First-principles data

1. HfTe2 (space group P-3m1), -2% biaxial strain in the (0001) plane: PBE+D3(BJ) volume 27.8 Å³ per atom
2. WCr2B3 (space group Amm2), -1% (001) biaxial strain: PBEsol volume 8.8 Å³ per atom
3. TiTaC2 (space group Pmmn), uniaxially strained by +1.6% along [100]: r2SCAN+SOC volume 10.7 Å³ per atom
4. Pt4GeSi (space group P-6m2), at 2.5 GPa: PBEsol volume 14.8 Å³ per atom
5. BiSbO4 (space group Cmmm), at 8 GPa: SevenNet-l3i5+D3(BJ) (machine-learned potential) volume 13.6 Å³ per atom [lab value: BiSbO4 (C2/c) at ambient pressure: volume = 12.86 Å³/atom (293 K, diffraction)]
6. WMoSe3Te (space group P3m1): rev-vdW-DF2 volume 21.7 Å³ per atom
7. FePtNi (space group Imm2): EAM (force field) volume 11.9 Å³ per atom
8. Y2Ga3N5 (space group I4/mmm): PBEsol volume 11.8 Å³ per atom